DFT results

## HfO2 in P42/nmc, +1% uniaxial strain along [001]
PBEsol results
remark: without LO-TO splitting
maximum zone-center phonon frequency (no LO-TO splitting): 667 cm^-1
experiment: unstrained HfO2 (P21/c): highest zone-centre phonon = 773 cm⁻¹ (Raman scattering)

## tetragonal FeCoPt in I4mm
PBE results
volume per atom: 13.0 A^3/atom

## tetragonal hafnium zirconate in P4̄m2
PBE results
ε(0): 137.7
experiment: Hf0.5Zr0.5O2 (orthorhombic Pca2_1 (ferroelectric), Pca21): static permittivity = 32 (film, 10 nm, 300 K, capacitance-electric field measurement)

## tetragonal Ba₂ZrHfO₆ in P4/mmm
PBE results
average electron effective mass: 0.48 mₑ